Calculated properties

PBE gives half-Heusler ZrNiGe [F-43m] a stiffness matrix element C44 of 79.69 GPa. PET-OMat-S (machine-learned potential) gives Cu3NiAl4 [R3] a stiffness matrix element C44 of 29.60 GPa, a Voigt-Reuss-Hill Poisson ratio ν_VRH of 0.410, a speed of sound (longitudinal, polycrystalline) of 5.273 km/s, a shear sound speed (polycrystalline) of 2.058 km/s and a θD from elastic constants of 293.8 K. PBE predicts that wurtzite InSb has a stiffness matrix element C44 of 15.42 GPa, a Voigt-Reuss-Hill Poisson ratio ν_VRH of 0.281, an empirical-model Hv of 2.825 GPa, a speed of sound (longitudinal, polycrystalline) of 3.378 km/s, a shear sound speed (polycrystalline) of 1.865 km/s and a θD from elastic constants of 186.5 K. Measurements on InSb (F-43m) find a Poisson's ratio of 0.298 (isotropic average of measured elastic constants), a longitudinal speed of sound of 3.66 km/s (298 K) and a transverse speed of sound of 1.91 km/s (293 K). Measurements on InSb (sphalerite, F-43m) find a Vickers hardness of 220 kgf/mm² (square pyramid, H50). Measurements on InSb (zincblende, F-43m) find a Debye temperature of 200 K (0 K). GFN1-xTB (tight binding) gives wurtzite GaN [P63mc] a stiffness matrix element C44 of 42.49 GPa, a Voigt-Reuss-Hill Poisson ratio ν_VRH of 0.270, an empirical-model Hv of 7.989 GPa, a speed of sound (longitudinal, polycrystalline) of 5.597 km/s, a shear sound speed (polycrystalline) of 3.140 km/s and a θD from elastic constants of 443.0 K. In experiments on GaN (P63mc), the C44 is 100.1 GPa (wurtzite, 0 K, through-thickness acoustic resonance), the Poisson's ratio is 0.18 (single crystal, 298 K), the Knoop hardness is 10.8 GPa (wurtzite, 300 K), the longitudinal speed of sound is 7.8 km/s (from the single-crystal elastic constants), the transverse speed of sound is 4.44 km/s (from the single-crystal elastic constants) and the Debye temperature is 600 K (298 K).